Simulation summary

Ti3IrN (Pm-3m) | DFT (r2SCAN) | mean atomic volume: 13 Å3/atom
Cu1 F4 Na2 (P2₁/c), biaxial ε∥ = +2.4%, (010) plane | vdW-DF | mean atomic volume: 14 Å3/atom; vs experiment: unstrained Cu1 F4 Na2 (P21/c): volume = 12.26 Å³/atom (diffraction)
Ta2CoCuAl4 (R-3m) | SevenNet-0 (machine-learned potential) | mean atomic volume: 15 Å3/atom
C3 N1 Ti2 V2 (R3̄m) | MACE-MPA-0 (machine-learned potential) | mean atomic volume: 9 Å3/atom
O8 Pb1 Sb2 Sn1 (C2/m) | DFT (r2SCAN) | mean atomic volume: 14 Å3/atom
Ga2Al3P5 (Cm), +0.75% uniaxial strain along [100] | DFT (r2SCAN) | mean atomic volume: 20 Å3/atom
C₂H₂N₂O (Pnma) | rVV10 (remark: doubtful: it relaxed to a cell whose proportions differ from the given one's by over 8%) | mean atomic volume: 11 Å3/atom
La6Co2Pd (P-31m), P-31m order with 33% unlike pairs | BEEF-vdW | mean atomic volume: 32 Å3/atom
Ni1 O6 Sr2 Ta1 (Fm3̄m), opposite spins on successive (111) layers | DFT (PBEsol) | mean atomic volume: 12 Å3/atom
Mg3 O4 Sn1 (R3̄m) | DFT (PBEsol) | mean atomic volume: 11 Å3/atom
gamma-gallium monoselenide (R3m) | HSE06+D3 | mean atomic volume: 25 Å3/atom; vs experiment: GaSe (P63/mmc): volume = 24.24 Å³/atom (diffraction)
Cu1 Nb4 Pt1 W2 (R3̄m) | hybrid DFT (HSE06) | mean atomic volume: 16 Å3/atom
BeFe2Si (P4/mmm) | DFT (r2SCAN) | mean atomic volume: 10 Å3/atom
In1 Ni1 Sc2 (P4/mmm) | DFT (r2SCAN) | mean atomic volume: 19 Å3/atom
Ir1 Mo1 Ni3 Ru3 (P4̄m2) | DFT (LDA) | mean atomic volume: 12 Å3/atom
SnGe5Se5Te (P2/m) | AM05 | mean atomic volume: 23 Å3/atom
ordered Mg₀.₂₅Cd₀.₅Hg₀.₂₅Se (P3m1) | PBEsol+D3 | mean atomic volume: 27 Å3/atom
YTi2Ir2 (I4/mmm) | hybrid DFT (HSE06) | mean atomic volume: 19 Å3/atom
C₅H₃BrOS (P2₁/c) | HSE06+D3 | mean atomic volume: 14 Å3/atom; vs experiment: volume = 13.64 Å³/atom (100 K, diffraction)
ordered InP₀.₈Sb₀.₂ (I4̄m2), under uniaxial strain of -0.75% in the [001] direction | DFT (PBEsol) | mean atomic volume: 27 Å3/atom
B3 In3 N4 P2 (Amm2), P = 5 GPa | rev-vdW-DF2 | mean atomic volume: 14 Å3/atom
C1 Fe2 Ge2 La1 Y1 (Cm), under uniaxial strain of +1% in the [100] direction | DFT (r2SCAN) | mean atomic volume: 17 Å3/atom
Br5 Cu1 Fr2 (P4/mmm) | DFT (r2SCAN) | mean atomic volume: 39 Å3/atom
Br1 I2 Pt1 (C2/c), biaxial ε∥ = +1%, (001) plane | DFT (PBEsol) | mean atomic volume: 31 Å3/atom